DFT results

| crystal | symmetry | case | experiment | functional | calculated widest gap near the Fermi level [eV] | calculated gap between filled and empty levels [eV] |
|---|---|---|---|---|---|---|
| LaVO4 | P2_1/c, #14 | - | band gap = 3.5 eV (monoclinic monazite, powder) | SCAN+rVV10 | 4.049 | 4.049 |
| S | P3_221, #154 | - | S (Fddd): band gap = 2.65 eV (298 K) | r²SCAN+rVV10 | 2.123 | 2.123 |
| IrPS3Se | P-1 | As substituting for Se, 1 in 6 | - | HSE06+D3(BJ) | 1.716 | 0.000 |
| AgNCO | P21/m | - | - | DSH | 4.659 | 4.659 |
| In3GaAl3N7 | Cm, #8 | - | - | HSE06 | 2.122 | 2.122 |
| Ca4MgSe5 | R-3m, #166 | neutral missing Ca atom (v_Ca) (site 1 of 2), calculated in a cell of 30 atoms | - | r2SCAN | 2.732 | 0.000 |
| P2S3 | Pmn2_1, #31 | - | - | SCAN+rVV10 | 2.654 | 2.654 |
| CaSnN2 | R-3m, #166 | - | band gap = 2.3 eV (UV-vis diffuse reflectance) | DD-r²SCANH | 3.033 | 3.033 |